{"compound": "TiCoPtAl", "space_group": "F-43m", "system": "+2.4% uniaxial deformation along [001]", "method": "LDA", "theoretical band gap [eV]": 0.00}
{"compound": "Hf2CN4", "space_group": "P-3m1", "method": "LDA", "theoretical band gap [eV]": 2.48}
{"compound": "Bi2Ge2O7", "space_group": "Fd-3m", "system": "+2.4% uniaxial strain along [001], other dimensions held", "method": "HSE06", "theoretical band gap [eV]": 3.63}
{"compound": "Mg4ZnSeTe4", "space_group": "Cm", "system": "+0.75% biaxial strain in the (001) plane", "method": "r2SCAN+D4", "theoretical band gap [eV]": 2.57}
{"compound": "Hf2TiRu", "space_group": "P4/mmm", "system": "+0.75% biaxial strain in the (001) plane", "method": "rVV10", "theoretical band gap [eV]": 0.00}
{"compound": "Y3TaS7", "space_group": "Cmcm", "method": "HSE06", "theoretical band gap [eV]": 1.57}
{"compound": "ordered BaAu2SnSe0.5S2.5Te", "space_group": "P1", "method": "r2SCAN", "theoretical band gap [eV]": 0.99}
{"compound": "trirutile Li2TiF6", "system": "ε_biax = +2.4% in the (100) plane, all other strains zero", "method": "evGW0@r2SCAN", "theoretical band gap [eV]": 9.58}
{"compound": "Pb2Se3", "space_group": "R-3c", "system": "-1% equibiaxial strain in (0001)", "method": "HSE06", "theoretical band gap [eV]": 0.00}
{"compound": "CoPd2PtTe6", "space_group": "R-3", "system": "at 1.5 GPa", "method": "HSE12s", "theoretical band gap [eV]": 0.00}
{"compound": "bismuthinite (Bi2S3)", "space_group": "Pnma", "system": "at 6 GPa", "method": "HSE06+D3(BJ)", "theoretical band gap [eV]": 1.64, "experiment": "Bi2S3 (Pnma) at ambient pressure: band gap 1.3 eV (298 K)"}
{"compound": "MgSc2ZrO6", "space_group": "R3", "method": "HSE06", "theoretical band gap [eV]": 6.16}
{"compound": "Rb2IrBr5", "space_group": "P4/mmm", "method": "r2SCAN", "theoretical band gap [eV]": 0.00}
{"compound": "Li3MgV2Pd18", "space_group": "I4mm", "method": "PBEsol", "theoretical band gap [eV]": 0.00}
{"compound": "γ-Li3PO4", "system": "+2% equibiaxial strain in (010)", "method": "HSE06", "theoretical band gap [eV]": 7.69, "experiment": "unstrained Li3PO4 (Pnma): optical gap 8.16 eV (single crystal, 293 K, optical absorption edge at K = 100 cm-1)"}
{"compound": "ScY2Ga2N5", "space_group": "Imm2", "system": "on the lattice of ScIn2Ga2N5", "method": "r2SCAN", "theoretical band gap [eV]": 1.61}
{"compound": "Pd2Au3AgIn3", "space_group": "P-62m", "system": "at 10 GPa", "method": "LDA", "theoretical band gap [eV]": 0.00}
{"compound": "Ca5Al4Sn", "space_group": "P4/mmm", "method": "LDA", "theoretical band gap [eV]": 0.00}
{"compound": "V4RhPt", "space_group": "F-43m", "method": "r2SCAN", "theoretical band gap [eV]": 0.00}
{"compound": "Zr2WReS8", "space_group": "Pmm2", "system": "[100], [001] shear strain component = +4.5%", "method": "LDA", "theoretical band gap [eV]": 0.00}
{"compound": "YZnIn", "space_group": "C2/m", "method": "HSE06", "theoretical band gap [eV]": 0.00}
{"compound": "Cs2LiCrH6", "space_group": "P-3m1", "system": "FM", "method": "HSE06", "theoretical band gap [eV]": 4.72}
{"compound": "ScTaS4", "space_group": "P2/m", "method": "BEEF-vdW", "theoretical band gap [eV]": 0.23}
{"compound": "NiS2", "space_group": "P63mc", "system": "-3.6% uniaxial deformation along [11-20]", "method": "HISS", "theoretical band gap [eV]": 0.00, "experiment": "unstrained NiS2 (Pa-3): band gap 0.27 eV"}